Computed values

With DFT-r2SCAN, we obtain for Eu₃Sn (Pm3̄m, no. 221) a largest atom-resolved magnetic moment of 7.10 μB, a magnetization of 1.99 T, an abs(P(E_F)) of 51 % and an energy of the lowest non-ferromagnetic order relative to the ferromagnetic state of 30 meV per magnetic atom.
Calculations on Li₅Cr₉O₁₄ (Pm, no. 6) with r²SCAN+U (remark: the magnetic order is undecided) yield a largest atom-resolved magnetic moment of 2.97 μB, a magnetization of 0.13 T, an abs(P(E_F)) of 22 % and an energy of the lowest non-ferromagnetic order relative to the ferromagnetic state of -96 meV per magnetic atom.
Calculations on Mn₄P₂S (I4̄m2, no. 119) with r²SCAN+rVV10 yield a largest atom-resolved magnetic moment of 4.07 μB, a magnetization of 0.00 T and an energy of the lowest non-ferromagnetic order relative to the ferromagnetic state of -230 meV per magnetic atom.
Calculations on trivanadium heptaoxide (Cm, no. 8) with DFT-r2SCAN yield a largest atom-resolved magnetic moment of 0.56 μB, a magnetization of 0.00 T and an energy of the lowest non-ferromagnetic order relative to the ferromagnetic state of -4 meV per magnetic atom.
Measurements on Sr2CuWO6 (I4/m) find an ordered moment of 0.57 μB (for Cu, 3 K, high-flux neutron powder diffraction). Calculations on strontium copper tungstate (I4/m, no. 87) with DFT-r2SCAN yield a largest atom-resolved magnetic moment of 0.69 μB.
With DFT-r2SCAN, we obtain for MgAu2IrO4 (P2/m) (remark: the magnetic order is undecided) a largest atom-resolved magnetic moment of 0.32 μB and an abs(P(E_F)) of 62 %.
Calculations on Fe₂OCl₄ (Cmc2₁, no. 36) with r²SCAN+U+rVV10 yield a largest atom-resolved magnetic moment of 3.55 μB, a magnetization of 0.00 T and an energy of the lowest non-ferromagnetic order relative to the ferromagnetic state of -271 meV per magnetic atom.
With DFT-r2SCAN, we obtain for Y2NbBe4S (P-6m2) a largest atom-resolved magnetic moment of 0.18 μB, a magnetization of 0.00 T, an abs(P(E_F)) of 0.0 % and an energy of the lowest non-ferromagnetic order relative to the ferromagnetic state of -22 meV per magnetic atom.
With DFT-r2SCAN, we obtain for NdMnPt₃B (P6/mmm, no. 191) (remark: 4f moments left out) a largest atom-resolved magnetic moment of 4.00 μB, a magnetization of 0.51 T, an abs(P(E_F)) of 4 % and an energy of the lowest non-ferromagnetic order relative to the ferromagnetic state of 13 meV per magnetic atom.
Calculations on barium manganese carbonate (R3̄c, no. 167) with DFT-r2SCAN yield a largest atom-resolved magnetic moment of 4.23 μB, a magnetization of 0.00 T and an energy of the lowest non-ferromagnetic order relative to the ferromagnetic state of -12 meV per magnetic atom.
Calculations on Hf₂Co₂Sn (P4/mbm, no. 127) with DFT-r2SCAN yield a largest atom-resolved magnetic moment of 1.39 μB, a magnetization of 0.00 T, an abs(P(E_F)) of 0.0 % and an energy of the lowest non-ferromagnetic order relative to the ferromagnetic state of -68 meV per magnetic atom.
Experimentally, MnN (θ, tetragonally distorted rocksalt, I4/mmm) has an ordered moment of 3.3 μB (for Mn, 298 K, neutron powder diffraction). Calculations on MnN (P63mc) with DFT-r2SCAN yield a largest atom-resolved magnetic moment of 3.00 μB, a magnetization of 0.00 T and an abs(P(E_F)) of 0.0 %.
Calculations on WMoF₆ (P2/c, no. 13) with DFT-r2SCAN yield a largest atom-resolved magnetic moment of 1.67 μB, a magnetization of 0.00 T and an energy of the lowest non-ferromagnetic order relative to the ferromagnetic state of -49 meV per magnetic atom.
As measured, YNi3 (R-3m) has an ordered moment of 0.065 μB (for Ni, neutron diffraction) and a saturation moment per atom of 0.03 μB (magnetic measurement). Calculations on YNi₃ (R3̄m, no. 166) with DFT-PBE yield a largest atom-resolved magnetic moment of 0.15 μB, a magnetization of 0.07 T, an abs(P(E_F)) of 34 % and an energy of the lowest non-ferromagnetic order relative to the ferromagnetic state of 1 meV per magnetic atom.
In the lab, MnI2 (P-3m1) shows an ordered moment of 4.6 μB (hexagonal, for Mn, neutron diffraction). With r²SCAN+U, we obtain for MnI2 (P-3m1) a largest atom-resolved magnetic moment of 4.65 μB, a magnetization of 0.00 T and an energy of the lowest non-ferromagnetic order relative to the ferromagnetic state of -1 meV per magnetic atom.
Calculations on barium vanadium trisulfide (Cmc2₁, no. 36) with DFT-PBE yield a largest atom-resolved magnetic moment of 0.60 μB, a magnetization of 0.07 T, an abs(P(E_F)) of 75 % and an energy of the lowest non-ferromagnetic order relative to the ferromagnetic state of 7 meV per magnetic atom.